Calculated properties

At the MACE-MPA-0+D3(BJ) (machine-learned potential) level, Sn4S5Se3 (space group Pm) (Pm ordering, 33% unlike pairs) shows an energy relative to the Pm ordering with 50% unlike pairs of 8.780 meV/atom. According to DFT (PBE), inverse spinel MgGa2O4 (space group Imma) (uniaxial strain ε = -0.8% along [010]) has a m_e* of 0.25 m0. According to DFT (r2SCAN), BiFeO3 (space group R3c) has a magnetic moment per atom of 0.84 μB/atom. In experiments on BiFeO3 (perovskite), the saturation moment per atom is 0.01 μB (in a saturating field, 5 K, weak ferromagnetism of canted antiferromagnet, epitaxial film, SQUID magnetometry). According to DFT (PBEsol), wurtzite HgTe (lattice parameters set to CdTe values) has a C44 of 11.36 GPa, a ν (Hill average) of 0.362, a v_L (polycrystal) of 2.790 km/s, a polycrystalline transverse sound velocity of 1.298 km/s and an elastic Debye temperature θ_D of 134.0 K. Experiment gives unstrained HgTe (F-43m) a Poisson's ratio of 0.344 (isotropic average of measured elastic constants), a longitudinal speed of sound of 2.76 km/s (298 K) and a Debye temperature of 147 K. At the DFT (PBE) level, LuSbPNF2 (space group Pm) ((010)-plane biaxial strain: +2.4%) shows a V/N of 19.0 Å³ per atom. According to PBE+D3(BJ), Hf2Br3Cl3 (space group Cm) has an enthalpy of formation of -1.62 eV atom⁻¹. At the Stillinger-Weber (force field) level, Hg2STe (space group R3m) (remark: without LO-TO splitting) shows a highest-frequency Γ mode without LO–TO splitting of 329 cm⁻¹. At the PBE0@PBE level, SrSnO2 (space group P4mm) shows a calculated lowest direct band-gap energy E_dir of 2.386 eV. According to DFT (PBE), InGa2BP4 (space group P3m1) (P3m1 order with 10% unlike pairs) has an energy relative to the P3m1 ordering with 20% unlike pairs of -0.972 meV/atom. At the DFT (PBE) level, Ga4Sb3Bi (space group Amm2) shows a crystallographic density D_x of 5.755 g/cm³, an average nearest-neighbour interatomic distance of 2.701 Å, a lattice parameter a of 4.437 Å, a lattice parameter b of 8.870 Å, a unit-cell parameter c of 12.51 Å and a minimum pair distance r_min around Bi sites of 2.744 Å. At the r2SCAN+rVV10 level, MgSnSe2 (space group P4/nmm) shows a V/N of 28.9 Å³ per atom. According to optB88-vdW, Pd2RuPtGe4 (space group Pm) has an enthalpy of formation of -0.38 eV atom⁻¹.